r²SCAN+rVV10 gives Al2SbAs (Pmn21) a theoretical minimum direct band gap of 1.15 eV.
DFT-HSE06 predicts that Li2ZrO3 (Cmcm) has a theoretical minimum direct band gap of 5.09 eV and a theoretical band gap including spin-orbit coupling of 4.57 eV. When Li2ZrO3 (C2/c) is measured, the smallest direct gap is 5.5 eV (powder, UV-vis diffuse reflectance).
DFT-HSE06 predicts that Ba2Si2Te (#122) has a theoretical minimum direct band gap of 1.67 eV and a theoretical band gap including spin-orbit coupling of 1.63 eV.
DFT-HSE06 gives ordered GaSe0.75S0.25 (#186) a theoretical minimum direct band gap of 1.99 eV.
DFT-HSE06 predicts that La2SiO5 (#15) has a theoretical minimum direct band gap of 6.28 eV.
r²SCAN+U gives Ti2O3 (Immm) a theoretical minimum direct band gap of 0.76 eV.
DFT-HSE06 predicts that Na3TeF (#221) has a theoretical minimum direct band gap of 3.58 eV and a theoretical band gap including spin-orbit coupling of 3.24 eV.
DFT-HSE06 gives Rb2AsI5 (#107) a theoretical minimum direct band gap of 2.77 eV.
DFT-HSE06 predicts that K3CuS2 (#167) has a theoretical minimum direct band gap of 3.47 eV.
DFT-HSE06 predicts that La2UO6 (C2/m) has a theoretical minimum direct band gap of 3.49 eV.
DFT-HSE06 gives Na2MgB4C4 (#13) a theoretical minimum direct band gap of 2.00 eV.
DFT-HSE06 gives Rb6Cu3MnTa2Se4S8 (#70) a theoretical minimum direct band gap of 1.32 eV and a theoretical band gap including spin-orbit coupling of 1.29 eV.